| compound | space group | case | theory | remark | result | measured |
|---|---|---|---|---|---|---|
| AlWRu | P3m1 | neutral W-on-Ru antisite, 27-atom cell | DFT-r2SCAN | - | density of states within about 0.4 eV of the Fermi energy 0.579 states/eV per atom | - |
| Ba2LaPO6 | Fm-3m, cubic | - | RPBE | - | average volume per atom 14.6 Å³ per atom | - |
| spinel MgRh2O4 | - | In atom occupying a Mg lattice site, on 1 of 8 sublattice sites | DFT-PBE | - | lattice parameter a 8.665 Å; ⟨d_NN⟩ (dopant site, 4-fold coordination) 2.155 Å; relative variation of the volume per atom 1.408 % | - |
| LuGaO3 | R3c | (11-20) surface, 8.1 Å film | DFT-PBE | - | electron affinity χ 3.91 eV | - |
| (11-20)-oriented FePdSi4 surface | R-3m, rhombohedral | 7.5 Å thick film | DFT-PBEsol | - | E_surf 1.62 J/m2 | - |
| Li4TaBiNb2O12 | R3, rhombohedral | - | SevenNet-0 (machine-learned potential) | - | VRH shear modulus G 56.47 GPa; Young's modulus (Voigt–Reuss–Hill average) 141.4 GPa; elastic constant C11 162.2 GPa; elastic constant C12 52.79 GPa; elastic constant C13 60.59 GPa; elastic constant C33 185.7 GPa | - |
| GaBN2 | P3m1, trigonal | - | DFT-PBEsol | - | average volume per atom 8.6 Å³ per atom | - |
| (11-20)-oriented GaAl2As3 surface | P3m1, trigonal | 6.0 Å thick film | PBE0@PBE | - | electron affinity χ 4.40 eV | - |
| (010)-oriented HfPtSi2 surface | Pmn21, orthorhombic | 22.8 Å thick film | DFT-r2SCAN | - | density of states within about 0.2 eV of the Fermi energy 0.304 states/eV per atom | - |
| (110)-oriented α-moly disilicide surface | I4/mmm, tetragonal | 4.6 Å thick film | DFT (LDA) | - | electron work function 4.68 eV | MoSi2 (I4/mmm): work function 4.5 eV |
| (11-20)-oriented IrPtAu2 surface | P-6m2, hexagonal | 4.1 Å thick film | DFT-r2SCAN | - | calculated band gap E_g 0.00 eV | - |
| 2H-aluminum monophosphide | - | - | DFT-PBE | - | elastic constant C44 37.40 GPa | - |
| (100)-oriented B3NP2 surface | Imm2, orthorhombic | 9.0 Å thick film | DFT-r2SCAN | - | electron affinity χ 4.47 eV | - |
| CuInSSe | Pmm2, orthorhombic | - | PBE+D3 | - | calculated HOMO-LUMO gap 0.110 eV | - |
| (110)-oriented L10 NiFe surface | - | 8.7 Å thick film | EAM (force field) | - | E_surf 1.90 J/m2 | - |
| ordered Mg0.5Zn0.5O | P3m1, trigonal | Fe atom occupying a Zn lattice site (site 2 of 3), 16.7% Fe doping | DFT-PBEsol | doubtful | calculated HOMO-LUMO gap 0.000 eV | - |
| CoPd | R-3m, rhombohedral | - | DFT (LDA) | - | density of states within about 0.2 eV of the Fermi energy 1.211 states/eV per atom; Fermi velocity averaged over the Fermi surface 3.266 10⁵ m/s; spin polarization near E_F -76.61 %; largest atomic spin magnetic moment 1.877 μB | CoPd (phase not stated): ordered moment 2 μB (for Co, neutron diffraction) |
| LuAl3 | P63/mmc | (0001) surface, 6.9 Å film | LDA (VWN) | - | calculated band gap E_g 0.00 eV | bulk LuAl3 (Pm-3m): band gap 0 eV (a metal, no gap) |
| 3C-carborundum | F-43m, cubic | - | PET-MAD-S 1.6 (machine-learned potential) | - | VRH shear modulus G 172.2 GPa; Young's modulus (Voigt–Reuss–Hill average) 403.1 GPa; elastic constant C11 355.7 GPa; elastic constant C12 128.0 GPa; elastic constant C44 227.3 GPa; Poisson's ratio (Hill) 0.171 | shear modulus 168 GPa (β, ZnS type), Young's modulus 414 GPa (polycrystal, chemically vapor deposited, fully dense), C11 395 GPa (3C, single crystal), C12 142 GPa (cubic), C44 256 GPa (β, single crystal, 298 K), Poisson's ratio 0.14 (3C (β)) |
| layered hexagonal aluminium nitride | P63/mmc, hexagonal | C atom occupying a N lattice site, on 1 of 24 sublattice sites | vdW-DF2 | - | net μ_spin per cell 1 μB; largest atomic spin magnetic moment 0.387 μB | - |
| ScSbSe2Te | R3m | sheet, 1 layer | PBE+D3(BJ) | doubtful | electron affinity χ 4.79 eV | - |
| In5BN4P2 | P3m1 | Si substituting for In (site 1 of 5), 1 in 15 | DFT-PBEsol | - | ΔE_sub -0.89 eV | - |
| (100)-oriented CoNiSi2 surface | P21, monoclinic | 13.2 Å thick film | AM05 | - | density of states within about 0.2 eV of the Fermi energy 0.335 states/eV per atom | - |
| HfSn2GeO8 | Immm, orthorhombic | neutral vacant Sn site, supercell size: 24 atoms | DFT-PBEsol | - | average outward breathing displacement of the defect's nearest neighbours 0.163 Å; largest host-atom relaxation distance 0.559 Å | - |
| sodium metagermanate (Na2GeO3) | Cmc21, orthorhombic | - | DFT-PBEsol | - | formation energy -1.85 eV/atom | - |
| OsS2 | Pnnm | (100) surface, 18.0 Å film | DFT (LDA) | doubtful: it includes the strain energy of another functional's geometry | E_surf 2.53 J/m2 | - |
| silver hydrogen difluoride (AgHF2) | R-3m, rhombohedral | neutral vacant F site, 52-atom supercell, elemental reference states | SevenNet-l3i5+D3(BJ) (machine-learned potential) | - | formation energy 3.48 eV | - |
| beta-trigermanium tetranitride | - | neutral vacant N site (site 2 of 2), supercell size: 28 atoms | DFT-PBEsol | doubtful | net μ_spin per cell 0.397 μB; largest atomic spin magnetic moment 0.046 μB | - |
| zinc-blende InSb | F-43m | (110) surface, 14.1 Å film | HSEsol | - | ionisation energy 4.97 eV | ionisation energy 4.84 eV (single crystal, (110) face, 1x1 surface) |
| (001)-oriented orthorhombic nickel monosilicide surface | Pnma, orthorhombic | 11.2 Å thick film | DFT-PBE | - | E_surf 1.83 J/m2 | - |
| (010)-oriented disodium sulfate-V surface | - | 9.5 Å thick film | WC | doubtful: it includes the strain energy of another functional's geometry | E_surf 0.44 J/m2 | - |
| ilmenite cadmium metatitanate | - | - | DFT-PBEsol | - | direction-averaged optical dielectric constant 5.767; long-wavelength refractive index n_∞ averaged over polarisation directions 2.401; refractive index difference n_e − n_o -0.160 | - |